Simulation summary

compound  symmetry  theory  remark  V/N [Å3/atom]  lab value
Cd5OS4  #119  DFT (PBEsol)  -  22.6  -
TaMn2Cr3  #38  PET-OMat-S (machine-learned potential)  -  12.5  -
V3InO6  #146  DFT (r2SCAN)  -  10.7  -
Ti3Si  #223  DFT (PBEsol)  -  15.1  -
SiGe2  #20  PET-OMAD-S (machine-learned potential)  -  19.2  -
Mg2RuIrZn2  Pm  DFT (r2SCAN)  -  14.7  -
NaLiPbGeCl6  R3  DFT (r2SCAN)  -  26.9  -
Ga4P2SbAs  Pm  MACE-MPA-0 (machine-learned potential)  -  23.7  -
CuAsF5  #15  HSE06+D3  not the ground state  14.0  -
Mg2ZnHgTe4  #6  PET-OMAD-S+D3(BJ) (machine-learned potential)  -  31.0  -
GaAl2P2Sb  #8  DFT (r2SCAN)  -  23.1  -
Pt4Co  #87  EAM (force field)  -  14.2  -
LaPd4Al3  C2/m  SevenNet-0 (machine-learned potential)  -  18.0  -
BaSrFe2Rh2P4  #21  MACE-MPA-0 (machine-learned potential)  -  18.5  -
cubic SrSnO3  Pm-3m  hybrid DFT (HSE06)  -  13.4  SrSnO3 (Pnma): volume = 13.13 Å³/atom (diffraction)
CsGaH2  #11  MACE-MPA-0 (machine-learned potential)  -  23.4  -
InAl2PAs2  #12  MACE-MPA-0 (machine-learned potential)  -  19.3  -
K2PdTe2  Cmc21  MACE-MPA-0 (machine-learned potential)  -  34.8  -
Ca4Bi4O8IBr2Cl  #1  DFT (PBEsol)  -  19.6  -
Ca3Mg3In2  P-62m  DFT (r2SCAN)  -  29.5  -
potassium metatantalate  #148  hybrid DFT (HSE06)  -  15.3  KTaO3 (Pm-3m): volume = 12.69 Å³/atom (298 K, diffraction)
Pb5SnSe5S  Pm  DFT (PBEsol)  -  27.5  -
Ta5VCrGa  #25  MACE-MPA-0 (machine-learned potential)  -  16.4  -
HfZrNb2Sn2  #42  hybrid DFT (HSE06)  -  20.9  -